According to DFT-PBEsol, La4Sc2O9 in Cm has a theoretical band gap E_g of 3.08 eV.

At the RS-DDH level, MgCd3Te4 in P3m1 (-1% uniaxial strain along [1-100]) shows a theoretical minimum vertical band gap of 1.887 eV.

At the hybrid DFT (HSE06) level, InAl3P2As2 in Cmm2 shows a theoretical band gap E_g of 1.98 eV.

At the DFT-PBEsol level, Sc2ZrSe4 in Cmmm shows a Debye temperature from elastic constants of 341.1 K.

According to PET-OMAD-S (machine-learned potential), Pb3Se4 in C2/m (on the lattice of Sn3Se4) has a softest optical mode frequency at q = 0 (negative if unstable) of 42.09 cm⁻¹.

At the DFT-PBEsol level, Mg2Pb2Se3Te in Cm shows a transverse wave speed c_T in a polycrystalline solid of 1.790 km/s and a Debye temperature from elastic constants of 199.8 K.

At the DFT (LDA) level, SnGe3Se3Te in Pm (remark: doubtful: it includes the strain energy of another functional's geometry) shows an enthalpy of formation of -0.17 eV atom⁻¹.

At the DFT-PBEsol level, pyrite-type tin(IV) oxide in Pa-3 (+1% strain along the [111] axis, no transverse cell relaxation) shows a softest optical mode frequency at q = 0 (negative if unstable) of 95.57 cm⁻¹.

According to hybrid DFT (HSE06), HgGa4P4Se in R3m (under biaxial strain of +1.5% in the (0001) plane) has a lattice parameter along the a axis of 3.974 Å, a length of lattice vector c of 48.95 Å, a crystal density of 5.077 g/cm^3, an average nearest-neighbor distance ⟨d_NN⟩ of 2.394 Å, a min. Hg–1NN distance of 2.447 Å and a first-shell Hg bond distance (max.) of 2.670 Å.

According to r2SCANh, double perovskite LiLa2NbO6 (+3% [001]/[010] shear strain) has a theoretical minimum vertical band gap of 4.981 eV.

According to HSE03, Ti3C2Si in P63/mmc has a DOS within ~0.4 eV of E_F of 0.266 states/eV per atom.

At the hybrid DFT (HSE06) level, Ba2IBr3 in P-4m2 (remark: doubtful: it includes the strain energy of another functional's geometry) shows an enthalpy of formation of -2.40 eV atom⁻¹.

At the DFT (r2SCAN) level, RhCo3Pt2 in P2/m shows an average volume per atom of 13.3 Å³ per atom.

At the rVV10 level, Ti3S4Se2 in P3m1 shows a softest optical mode frequency at q = 0 (negative if unstable) of 26.56 cm⁻¹.

According to hybrid DFT (HSE06), InAlPAs in P3m1 (+4.5% [1-100]/[0001] shear strain) has a theoretical band gap E_g of 1.67 eV.

At the PET-OMAD-S (machine-learned potential) level, KNaYScTe4 in P2/m shows an enthalpy of formation of -1.27 eV atom⁻¹.

At the hybrid DFT (HSE06) level, Li2InGaO4 in I-4 (remark: without LO-TO splitting) shows a highest phonon wavenumber at q = 0 (without LO–TO splitting) of 675 cm⁻¹.

According to PET-OMAD-S (machine-learned potential), Li2ZnSi in F-43m has an average volume per atom of 13.3 Å³ per atom. In the lab, Li2ZnSi (P-3m1) shows a volume of 16.06 Å³/atom (diffraction).

According to PET-OMat-S+D3(BJ) (machine-learned potential), Sn2PtS4Se2 in C2/m ((100)-plane biaxial strain: +1%, cell clamped out of plane) has an E_strain of 1.747 meV/atom and a mean in-plane stress σ_∥ (positive = tensile) of 1.230 GPa.

At the LDA (VWN) level, Ti2SiGe in P2/m shows a DOS within ~0.2 eV of E_F of 0.616 states/eV per atom.

According to r2SCAN+D3(BJ)-ATM, Sr2Au2MgO2Se2 in I4/mmm has a theoretical band gap E_g of 0.49 eV.

According to DFT-PBEsol, Lu2TeSeH2 in P-6m2 (2 + 2 superlattice) has a theoretical band gap E_g of 1.10 eV.

According to DFT-PBEsol, NaBeAs in P4/nmm has an average volume per atom of 17.1 Å³ per atom. Experiment gives NaBeAs (P63/mmc) a volume of 18.85 Å³/atom (diffraction).

At the PET-OMat-S (machine-learned potential) level, LaYAg2 in Fm-3m (remark: without LO-TO splitting) shows a highest phonon wavenumber at q = 0 (without LO–TO splitting) of 118 cm⁻¹.